Calculated properties

According to r2SCAN, BaNb<sub>3</sub>O<sub>6</sub> in R32 has a volume per atom of 15.0 Å³/atom. As measured, BaNb3O6 (R3m) has a volume of 13.19 Å³/atom (diffraction). According to HSE06, SrCaO<sub>2</sub> in P4/mmm has a calculated lowest direct bandgap of 4.94 eV and a bandgap calculated with spin–orbit coupling (SOC) of 4.90 eV. According to r2SCAN, CuMgPS<sub>4</sub> in I-4 has a volume per atom of 21.2 Å³/atom. According to r2SCAN+rVV10, RbAl<sub>3</sub>SnAs<sub>4</sub> in P3m1 has a rigidity modulus of 29 GPa and a Young's modulus E of 72 GPa. At the r2SCAN level, Cd<sub>15</sub>ZnSe<sub>15</sub>S<sub>17</sub> in R3 shows a volume per atom of 22.7 Å³/atom. According to r2SCAN, the (0001) surface of Sr3La2Pb3 in P63/mcm has a surface formation energy of 0.61 J m-2. According to r2SCAN, the HgAl<sub>4</sub>(001) surface in P2<sub>1</sub>/m (terminated at a different atomic plane) has a surface formation energy of 0.33 J m-2. According to HSE06+D3, Cd<sub>5</sub>Zn(OH)S<sub>5</sub>Cl in Pm has a formation energy per atom of -0.88 eV atom⁻¹. At the G₀W₀@r2SCAN (with r2SCAN's spin-orbit coupling added) level, NbTeSeI<sub>2</sub> in P-1 shows a calculated direct bandgap E<sub>g</sub>,dir (G0W0 with SOC) of 1.78 eV and a calculated energy of the minimum direct gap above E<sub>g</sub> in G₀W₀ with SO coupling of 0.11 eV. According to r2SCAN, Ba<sub>6</sub>Mg<sub>19</sub>In<sub>4</sub> in F-43m has a bulk modulus of 29 GPa. According to r2SCAN, Li<sub>3</sub>Mg<sub>2</sub>Be<sub>2</sub>Al<sub>3</sub>S<sub>10</sub> in I-42d has a rigidity modulus of 30 GPa and a Young's modulus E of 76 GPa. At the r2SCAN level, MgZn<sub>4</sub>S<sub>5</sub> in P2<sub>1</sub> shows a formation energy per atom of -1.08 eV atom⁻¹.